First-principles data

| Crystal | Space group | Method | Result | lab value |
|---|---|---|---|---|
| SrY$_{2}$O$_{4}$ | Pnma, No. 62 | DFT-HSE06 | calculated minimum direct band gap 5.31 eV | band gap = 6.1 eV (vacuum-ultraviolet reflectance) |
| Sc2O2(SO3) | P21/c | DFT-HSE06 | calculated minimum direct band gap 5.92 eV | - |
| Sr(PF6)2 | P-4m2 | DFT-HSE06 | calculated minimum direct band gap 10.23 eV | - |
| Sr3Ga2P4 | C2/c | DFT-HSE06 | calculated minimum direct band gap 1.85 eV; calculated band gap in the presence of spin-orbit coupling 1.76 eV | - |
| Zn$_{3}$WN$_{4}$ | Pmm2, No. 25 | DFT-HSE06 | calculated minimum direct band gap 2.27 eV; theoretical density 7.14 g/cc | - |
| Cu2Al2Te3Se | C2 | DFT-HSE06 | calculated minimum direct band gap 2.05 eV | - |
| Ag2HgGeSeS3 | P1 | DFT-HSE06 | calculated minimum direct band gap 1.58 eV | - |
| beta-SrCN$_{2}$ | - | DFT-HSE06 | calculated minimum direct band gap 5.36 eV | - |
| Cu$_{2}$HgSnSe$_{2}$S$_{2}$ | C2, No. 5 | DFT-HSE06 | calculated minimum direct band gap 0.51 eV; calculated band gap in the presence of spin-orbit coupling 0.48 eV | - |
| MgSn$_{3}$Br$_{8}$ | R$\bar{3}$m, No. 166 | DFT-HSE06 | calculated minimum direct band gap 2.81 eV | - |
| TlPt$_{2}$S$_{3}$ | P$\bar{3}$m1, No. 164 | DFT-HSE06 | calculated minimum direct band gap 1.77 eV; calculated band gap in the presence of spin-orbit coupling 1.69 eV; theoretical density 8.33 g/cc; signed distance to the hull of all other phases (positive above) -38 meV per atom | - |
| wurtzite CdO | - | DFT-r2SCAN | calculated minimum direct band gap 0.18 eV | CdO (Fm-3m): smallest direct gap = 2.2 eV |